Within r2SCAN, Mn6RhSi (Fm-3m, cubic) is found to have a largest atomic moment of 3.70 μB, a magnetisation of 0.62 T, a size of the spin polarisation at Fermi level of 28 % and a lead of parallel spins over the best other order of -161 meV per magnetic atom.
NbMnGe (P-62m, hexagonal) was studied in r2SCAN, where its volume equals 15.4 Å³/atom. Experiment gives it a volume of 14.94 Å³/atom (diffraction).
Cu2ZnO3 (I-4m2, tetragonal) was studied in r²SCAN+U, where its lead of the best altermagnetic order over the best other equals -9.7 meV per magnetic atom.
Within r²SCAN+rVV10, In2SiS5 (P21/c, monoclinic) is found to have a volume of 23.9 Å³/atom.